With PBE+D3(BJ), we obtain for ordered Ge0.25Sn0.75S1.75Se0.25 (P3m1, trigonal) an energy of formation of -0.4 eV per atom.
With DFT-PBEsol, we obtain for CaAg (Cmcm, orthorhombic) an energy of formation of -0.3 eV per atom. In experiments on CaAg (Cmcm), the formation enthalpy is -56 kJ/mol (alpha-TlI type, solution calorimetry).
Calculations on layered rock-salt NaInO2 with DFT (LDA) yield a volume of 12 Å³ per atom.
With DFT-PBE, we obtain for Ag9InSn2 (P-6m2) (-1.2% biaxial strain in the (11-20) plane) a density of states within about 0.4 eV of the Fermi level of 0.320 states/eV per atom, an energy relative to the unstrained cell of 0.029 meV/atom and a mean in-plane stress, positive in tension of -0.383 GPa.
Calculations on Co2NiPt (I4/mmm, tetragonal) with DFT-PBEsol yield an energy of formation of -0.1 eV per atom.
With DFT (r2SCAN), we obtain for Li2HfF6 (P-31m, trigonal) a volume of 11 Å³ per atom. Experimentally, Li2HfF6 (P-31m) has a volume of 11.06 Å³/atom (293 K, diffraction).
Calculations on W4As3Te2I3 (Pm, monoclinic) (fixed W4As3Te2Br3 cell) with DFT (LDA) yield a density of states within about 0.4 eV of the Fermi level of 0.482 states/eV per atom.
Calculations on Co2Ni2Al3 (R-3m, rhombohedral) with MEAM (force field) yield a volume of 13 Å³ per atom.
Calculations on LiAlO2 (Cmmm) with SevenNet-l3i5 (machine-learned potential) (remark: without LO-TO splitting) yield a top optical phonon of 723 cm⁻¹.
With PET-OMat-S (machine-learned potential), we obtain for Mn2FeTe3 (R-3c, rhombohedral) (remark: without LO-TO splitting) a top optical phonon of 170 cm⁻¹.
With DFT-PBEsol, we obtain for WAs (P63mc) an energy of formation of 0.4 eV per atom.
With DFT-PBEsol, we obtain for a sheet of WMoO6 (remark: doubtful: the gap is so narrow that the bands may be crossed or inverted) a calculated band gap of 0.1 eV.
Calculations on SnSi2O6 (C2, monoclinic) (fixed TiSi2O6 cell) with DFT (LDA) yield a calculated band gap of 3.2 eV.
With RPBE, we obtain for δ2-MoN a density of states within about 0.2 eV of the Fermi level of 0.469 states/eV per atom and a mean Fermi velocity of 7.047 10⁵ m/s.
Calculations on PdFe (R-3m, rhombohedral) with EAM (force field) yield a shear modulus (Hill average) of 52.84 GPa, a Young's modulus (Hill average) of 143.8 GPa, an elastic constant C11 of 269.6 GPa, an elastic constant C12 of 135.7 GPa, an elastic constant C13 of 113.7 GPa and an elastic constant C33 of 282.3 GPa.
With DFT (LDA), we obtain for Ti3Pb2S2 (R-3m, rhombohedral) a bulk modulus of 77 GPa.
Calculations on In5YN6 (P31m, trigonal) with DFT (r2SCAN) (remark: doubtful) yield a hole mass (harmonic mean over directions) of 0.402 m_e.
Calculations on Na2LiAs3S6 (P2/m) with hybrid DFT (HSE06) yield a calculated band gap of 0.0 eV.
With DFT-PBE, we obtain for ordered In0.5Ga1.5O3 (Cm, monoclinic) (under biaxial strain of +1.5% in the (001) plane) a longest distance from Ga to its first shell of neighbours of 2.165 Å and a strain normal to the (001) plane of -0.876 %.
With DFT-PBE, we obtain for B1 LiBr a volume of 21 Å³ per atom. When it is measured, the volume is 20.81 Å³/atom (diffraction).
With DFT-PBE, we obtain for WMoN2 (P-3m1) (-2% biaxial strain in the (0001) plane) a mean Fermi velocity of 7.174 10⁵ m/s and a mean in-plane stress, positive in tension of -14.93 GPa.
With DFT-PBEsol, we obtain for BeCd2ZnSe4 (Pm, monoclinic) (remark: doubtful: it includes the strain energy of another functional's geometry) an energy of formation of -0.5 eV per atom.
Calculations on ordered AlP0.5As0.5 (R3m, rhombohedral) with DFT-PBE yield a calculated smallest direct gap of 2.079 eV.
Calculations on ordered Ti0.5Hf0.5SnO4 (P-1, triclinic) with hybrid DFT (HSE06) yield a calculated band gap of 3.8 eV.
Calculations on TiVO4 (Cmmm, orthorhombic) (under biaxial strain of +2.4% in the (100) plane) with DFT-PBEsol yield a net moment of 0.2 μB per atom.
Calculations on GaScAl2O6 (R3, rhombohedral) (under biaxial strain of +0.8% in the (11-20) plane) with DFT-PBE yield a calculated smallest direct gap of 4.407 eV.
Calculations on ZrPt6Si6 (P6/mmm) (at 10 GPa) with DFT-PBEsol yield a volume of 15 Å³ per atom.
With DFT-PBEsol, we obtain for beta-NiAl a volume of 12 Å³ per atom. As measured, it has a volume of 11.96 Å³/atom (diffraction).
Calculations on PbSrZr2O6 (R3m, rhombohedral) with SevenNet-0 (machine-learned potential) yield a volume of 15 Å³ per atom.
With MACE-MPA-0 (machine-learned potential), we obtain for ReFeNi2 (Pmmm, orthorhombic) (remark: not the ground state) an energy of formation of 0.0 eV per atom.
Calculations on Ge2Si (I-4m2, tetragonal) (under biaxial strain of +2% in the (110) plane) with rev-vdW-DF2 yield a lowest optical phonon at the zone centre (negative if imaginary) of 78.97 cm⁻¹.
With DFT-PBE, we obtain for ordered Hf0.25Zr0.25Ti0.5O2 (Pmm2, orthorhombic) (+1.5% [001]/[010] shear strain) a mean electron mass of 0.72 electron masses.